DFT results

Crystal  Space group  System  lab value  Theory  Remark  Result
HfTiNi2Si2  R3m  -  -  DD-r2SCANH  -  calculated smallest direct gap 1.413 eV
VAl₄  No. 229  -  -  DFT-LDA  doubtful  density of states within about 0.2 eV of the Fermi level 1.215 states/eV per atom
In₅MnPt₆  No. 71  -  -  r2SCAN meta-GGA  -  energy of formation -0.51 eV per atom
RuBi₂O₆  No. 12  (100) plane strained biaxially by -0.8%  -  r2SCAN meta-GGA  -  lattice constant a 16.06 Å; lattice constant b 3.755 Å; lattice constant c 7.991 Å; density 8.654 g/cm³; mean distance to the nearest neighbour 2.044 Å; shortest distance from Bi to its first shell of neighbours 2.285 Å
CeLi₂In  No. 123  [001], [100] shear strain component = +4.5%  -  r2SCAN meta-GGA  -  mean Fermi velocity 2.457 10⁵ m/s; energy relative to the unstrained cell 4.558 meV/atom; shear stress 1.494 GPa
Y₄CPb₂  No. 139  -  -  r2SCAN meta-GGA  -  volume 26.6 Å³ per atom
Ba₂CuInO₃S  No. 129  [110], [001] shear strain component = +3%  -  r2SCAN meta-GGA  -  onset of strong absorption (10 per μm) 2.940 eV; reflectance at 589 nm 17.54 %; refractive index at 589 nm 2.430; extinction coefficient at 589 nm 0.148; refractive index at 193 nm 2.557; extinction coefficient at 193 nm 1.025
SrMg₄Ag₅  No. 123  -  -  DFT (PBEsol)  without LO-TO splitting  top optical phonon 265 cm⁻¹
Cd₃Be₂Te₅  No. 44  -  -  r2SCAN meta-GGA  -  density 5.560 g/cm³; mean distance to the nearest neighbour 2.579 Å; lattice constant a 4.326 Å; lattice constant b 21.74 Å; lattice constant c 6.309 Å; mean distance from the Te site to its first shell of neighbours 2.496 Å
C4H9Cl2F3O3PSeSb  P21/c  -  -  r2SCAN+D3(BJ)-ATM  -  mean electron mass 2.32 electron masses
ZnCuMo2O8  P-1  at 16 GPa  -  r2SCAN meta-GGA  -  volume 10.0 Å³ per atom
TiBi₂ScO₆  No. 146  lattice fixed to that of TiBi₂FeO₆  -  r2SCAN meta-GGA  -  elastic constant C44 60.13 GPa; Poisson's ratio (Hill average) 0.426; longitudinal speed of sound in a polycrystal 4.425 km/s; transverse speed of sound in a polycrystal 1.589 km/s; elastic Debye temperature 230.2 K
BaInAlO₄  No. 107  -  -  vdW-DF-cx  -  lowest optical phonon at the zone centre (negative if imaginary) -94.73 cm⁻¹
In₂Sc₃GaN₆  No. 6  -  -  DFT (PBEsol)  -  hole mass (harmonic mean over directions) 0.491 m_e
IrMn₇  No. 225  -  -  r2SCAN meta-GGA  doubtful: the cell isn't fully relaxed  net moment 1.49 μB per atom
ilmenite-type MgGeO₃  -  -  volume = 9.67 Å³/atom (diffraction)  rigid-ion Morse (force field)  -  volume 9.9 Å³ per atom